Simulation summary

At the PBEsol level, ScCuSe2 (Pnma, #62) shows an electron effective mass of 0.67 m_0.
At the HSE06+D3(BJ) level, ordered NI0.25Br0.75Cl (P-1, #2) shows a theoretical E_g of 2.8 eV.
At the PET-OMAD-S (machine-learned potential) level, In2SnO5 (Cmcm, #63) (remark: without LO-TO splitting) shows an ω_max(Γ) of 732 cm⁻¹.
At the PBEsol level, ordered Mg0.2Cd0.2Zn0.6O (Imm2, #44) shows an E_f of -1.6 eV per atom.
At the PBEsol level, LaAgAlSi2 (I4mm, #107) shows a lowest optical phonon frequency at Γ (imaginary shown as negative) of 69.29 cm⁻¹, a phonon contribution to the basal-plane electrical resistivity at 300 K of 19.77 μΩ-cm, a phonon-limited resistivity along the c axis at 300 K of 61.35 μΩ-cm, an electron-phonon coupling parameter of 0.545 and a mean free path of electrons at 300 K of 7.559 nm.
At the SevenNet-l3i5 (machine-learned potential) level, La2AsTe (R-3m, #166) shows a mean atomic volume of 32 Å³/atom.
According to PET-MAD-S 1.6 (machine-learned potential), LuInSe2 (R3m, #160) (biaxially strained by +1% in the (0001) plane) has a lowest optical phonon frequency at Γ (imaginary shown as negative) of 41.71 cm⁻¹.
According to RPA@r2SCAN, TeS (P63/mmc, #194) (remark: doubtful: it includes the strain energy of another functional's geometry) has a total-energy difference E − E_P1 of 362.1 meV per atom.
At the M06-SX level, B2NP (I-42d) (-2% uniaxial strain along [100]) shows a theoretical E_g of 3.1 eV.
According to PBEsol, YIn3Cu4O8 (R-3m, #166) (remark: doubtful) has an average ε_∞ of 5.462, an orientation-averaged phonon thermal conductivity at 300 K of 9.654 W/mK, a basal-plane (⊥ c) lattice thermal conductivity at T = 300 K of 8.401 W/mK, a κ_ph ∥ c at 300 K of 12.16 W/mK, a directionally averaged lattice thermal conductivity at 300 K without isotope scattering of 9.749 W/mK and a mean long-wavelength refractive index of 2.337.
At the HSE06+D3(BJ) level, Te4Sb3AsBr4 (Cm, #8) (in the unit cell of Te4Sb3AsI4) (remark: without LO-TO splitting) shows an ω_max(Γ) of 214 cm⁻¹.
At the PBEsol level, 8H-ZnS (P63mc, #186) shows a mean atomic volume of 19 Å³/atom. In experiments on it, the volume is 19.71 Å³/atom (8-layer polytype, diffraction).
At the r²SCAN level, ordered AlTe0.5Se0.5 (C2, #5) shows a density of states within about 0.4 eV of the Fermi energy of 0.372 states/eV per atom, an ω_max(Γ) of the simulation cell of 297.1 cm⁻¹ and a mixing energy relative to AlTe and AlSe in the Fm-3m structure of 16.90 meV per atom.
At the PBEsol level, Sc2S2O6ClF (Pm, #6) (in the unit cell of Sc2Se2O6ClF) shows a lowest optical phonon frequency at Γ (imaginary shown as negative) of 75.85 cm⁻¹, an average ε_∞ of 3.232 and a mean long-wavelength refractive index of 1.798.
According to PBEsol, Ti6Si2As (P-62m, #189) (remark: without LO-TO splitting) has an ω_max(Γ) of 403 cm⁻¹.
According to N12, AuCd-type MoPt has a mean atomic volume of 15 Å³/atom.